DFT results

r²SCAN gives In3SbSe2 [Fmmm] a volume of 26.2 Å3/atom.

HSE predicts that Ti2N [P-3m1] has a volume of 12.2 Å3/atom. In experiments on Ti2N (I41/amd), the volume is 12.58 Å³/atom (diffraction).

BEEF-vdW gives LaGeNO2 [Imma] a volume of 12.0 Å3/atom.

r2SCAN+SOC predicts that ScPtPd2 [P4/mmm] has a volume of 15.7 Å3/atom.

DFT-LDA gives Sc2SbBi [P63/mmc] (under 1.5 GPa) a volume of 24.2 Å3/atom.

GGA-PBEsol gives β-cristobalite SiO2 [I-42d] (+2% uniaxial strain parallel to [100]) a volume of 15.7 Å3/atom. As measured, unstrained SiO2 (P3121) has a volume of 12.56 Å³/atom (diffraction).

r2SCAN+D3(BJ) gives CdHg5S2Se4 [P1] a volume of 27.8 Å3/atom.

MS-PBEl gives HfTiGe [I4/mmm] a volume of 17.5 Å3/atom.

DFT-LDA gives BaHOBr [P63mc] a volume of 22.0 Å3/atom.

HSE gives ordered Ba1.5Sr1.5OS2 [Cm] a volume of 26.4 Å3/atom.

HSE gives Sc2Co3Pt [R-3m] a volume of 15.3 Å3/atom.

r²SCAN gives MgPb2SnS4 [P2/m] a volume of 23.9 Å3/atom.